Computed values

A15-type V3Ge; BEEF-vdW; formation energy -0.31 eV atom⁻¹ [experiment: formation enthalpy -141.2 kJ/mol (cubic, 298 K)]
benitoite-type BaTiSi3O9; vdW-DF2; formation energy -3.16 eV atom⁻¹
H-phase Ti2AlC; r2SCAN-L; formation energy -0.76 eV atom⁻¹
cotunnite-type SnCl2 [Pnma]; HSE06+D3; formation energy -1.15 eV atom⁻¹ [experiment: formation enthalpy -1.123 eV/atom (298 K, tabulated standard enthalpy of formation)]
Mn5Si3O12 [Ia-3d]; rVV10; formation energy -2.14 eV atom⁻¹
FeSi-type OsSi [P2_13], with r2SCAN cell and atomic positions; RPA; formation energy -0.33 eV atom⁻¹ [experiment: formation enthalpy -65.2 kJ/mol (298 K)]
antimonselite (Sb2Se3); BEEF-vdW, with its ensemble's spread; formation energy -0.26 eV atom⁻¹ [experiment: formation enthalpy -128.7 kJ/mol (298.15 K, weighted average of two determinations, calorimetry)]
Cu2CoSnS4 [I-42m]; vdW-DF-cx; formation energy -0.33 eV atom⁻¹
D022 TiAl3 [I4/mmm]; r2SCANh; formation energy -0.45 eV atom⁻¹ [experiment: formation enthalpy -148 kJ/mol (at 298 K, by direct reaction calorimetry)]
CsOH [Cmc2_1]; rVV10; formation energy -1.43 eV atom⁻¹ [experiment: CsOH (Cmcm): formation enthalpy -406.7 kJ/mol (298 K)]
USi3 [Pm-3m]; r2SCANh; formation energy -0.36 eV atom⁻¹ [experiment: formation enthalpy -31.2 kcal/mol (298 K)]
alpha-BeSO4; r2SCAN+rVV10; formation energy -2.02 eV atom⁻¹ [experiment: formation enthalpy -1200.8 kJ/mol (tetragonal, 298 K)]
L21 Ni2MnIn; vdW-DF2; formation energy -0.01 eV atom⁻¹ [experiment: formation enthalpy -98 kJ/mol (give or take 0.021, by direct reaction calorimetry)]
NaV2O4 [C2/c]; r2SCAN+U; formation energy -2.40 eV atom⁻¹
K2Mg(CO3)2 [R-3m]; rVV10; formation energy -2.04 eV atom⁻¹
α-Li2IrO3; r2SCAN0; formation energy -1.56 eV atom⁻¹
A15 V3Ir; HSEsol; formation energy -0.63 eV atom⁻¹
C15 NbCo2 [Fd-3m]; HSE; formation energy 0.02 eV atom⁻¹ [experiment: formation enthalpy -13.7 kcal/mol (298 K)]
NaInO2 [R-3m]; HSE06+D3; formation energy -1.80 eV atom⁻¹
AlB2-type TbB2; vdW-DF2; formation energy -0.43 eV atom⁻¹
Ni3V2O8 [Cmce]; optB88-vdW; formation energy -1.83 eV atom⁻¹
TaFe2 [P63/mmc]; PBE+D3; formation energy -0.25 eV atom⁻¹ [experiment: formation enthalpy -13.8 kcal/mol (298 K)]
Sm2Mn3Sb4S12 [C2/m]; revPBE+D3 (remark: D3 may have made this false); formation energy -0.97 eV atom⁻¹
C15 ErPt2; BEEF-vdW; formation energy -1.07 eV atom⁻¹ [experiment: formation enthalpy -323.3 kJ/mol (powder, direct synthesis calorimetry)]